Simulation summary

O4SeTe (P21, #4) was studied in HSE06, where its calculated least direct gap equals 4.56 eV.

Within r²SCAN+rVV10, Y2ZrGeSe6 (P21/m) is found to have a calculated least direct gap of 0.96 eV.

N3VZn2 (Cmc21, #36) was studied in HSE06, where its calculated least direct gap equals 2.53 eV. In experiments on N3VZn2 (alloy, P63mc), the band gap is 2.15 eV (film, optical transmittance edge).

kagome-staircase Ni3O8V2 was studied in r²SCAN+U, where its calculated least direct gap equals 2.93 eV. Experiment gives Ni3O8V2 (Cmce) a band gap of 2.35 eV (Kagome staircase, commensurate antiferromagnetic state, single crystal, 1.6 K, optical absorption).

Within HSE06+D3, Bi2IrSe5 (P-1) is found to have a calculated least direct gap of 0.83 eV and a density of 8.16 g/cm³.

Within r2SCAN, Y6O8(O2) (C2/m) is found to have a calculated least direct gap of 4.59 eV.

Within HSE06, Ag2FNO3 (P-6m2, #187) is found to have a calculated least direct gap of 1.20 eV.

Cl6Cs2GeSn (Fm-3m, #225) was studied in HSEsol, where its calculated least direct gap equals 1.10 eV, its calculated band gap with spin-orbit coupling equals 0.83 eV, its density equals 3.60 g/cm³ and its energy above competing phases equals 40 meV/atom.

Ga2AlSbTe6 (P1) was studied in r²SCAN+rVV10, where its calculated least direct gap equals 0.38 eV.

Within r2SCAN, Sr5GeP2 (P21/c) is found to have a calculated least direct gap of 0.72 eV.

FeMnO6Y2 (P21/c, #14) was studied in HSE06, where its calculated least direct gap equals 2.23 eV and its calculated band gap with spin-orbit coupling equals 2.21 eV.

C2Sr-II (C2/c, #15) was studied in HSE06, where its calculated least direct gap equals 3.83 eV.

ScInF6 (R-3) was studied in HSE06, where its calculated least direct gap equals 8.37 eV.

Within r²SCAN+U+rVV10, Tl2TiO5 (Pnma) is found to have a calculated least direct gap of 0.70 eV.

GeNi3S5 (P-3m1, #164) was studied in r²SCAN+rVV10, where its calculated least direct gap equals 0.12 eV.

Within HSE06, CaCuAs (P4/nmm) is found to have a calculated least direct gap of 0.38 eV.

Within HSE06, PbS3Sn (Pnma, #62) is found to have a calculated least direct gap of 1.64 eV. Experiment gives it a band gap of 1.05 eV (orthorhombic).

Within HSE06, Al2Cd4Li5S12V (P2, #3) is found to have a calculated least direct gap of 1.68 eV.

C6N6O3 (P21, #4) was studied in HSE06+D3, where its calculated least direct gap equals 4.03 eV, its density equals 1.67 g/cm³ and its energy above competing phases equals 768 meV/atom.

Within HSE06, Bi2MnO4 (P21/c, #14) is found to have a calculated least direct gap of 2.65 eV.

Within HSE06, CdCsNdTe3 (Cmcm, #63) (remark: 4f levels left out) is found to have a calculated least direct gap of 2.22 eV and a calculated band gap with spin-orbit coupling of 1.90 eV.

Within r²SCAN+U, MgTi2O4 (I41/a) is found to have a calculated least direct gap of 0.98 eV.

CoF3 (C2/c, #15) was studied in HSE06, where its calculated least direct gap equals 4.13 eV, its density equals 3.71 g/cm³ and its energy above competing phases equals -165 meV/atom. When CoF3 (phase not stated) is measured, the density is 3.88 g/cm³ (hexagonal crystals).

Si3BN5 (R-3) was studied in r2SCAN, where its calculated least direct gap equals 4.67 eV.

Gd4O5 (C2/m, #12) was studied in r2SCAN, where its calculated least direct gap equals 1.07 eV.

KNdO6Tc2 (R32, #155) was studied in HSE06 (remark: 4f levels left out), where its calculated least direct gap equals 2.74 eV.

AgCa2O6Ta (P21/m, #11) was studied in HSE06, where its calculated least direct gap equals 1.87 eV.

Li4Se3SnTe (Aea2, #41) was studied in HSEsol, where its calculated least direct gap equals 2.20 eV, its density equals 3.85 g/cm³ and its energy above competing phases equals 27 meV/atom.

Within HSE06, Cs4SiTe4 (P-43n, #218) is found to have a calculated least direct gap of 2.73 eV.

Nd6TcO12 (R-3) was studied in HSE06 (remark: 4f levels left out), where its calculated least direct gap equals 1.63 eV.

Fe2O5P (C2/c, #15) was studied in HSE06, where its calculated least direct gap equals 0.97 eV, its density equals 4.13 g/cm³ and its energy above competing phases equals -6 meV/atom. Measurements on Fe2O5P (α, Pnma) find a density of 4.039 g/cm³ (single crystal).

Within r²SCAN+rVV10, GaLaMg2MnP4 (P21/m, #11) is found to have a calculated least direct gap of 0.53 eV.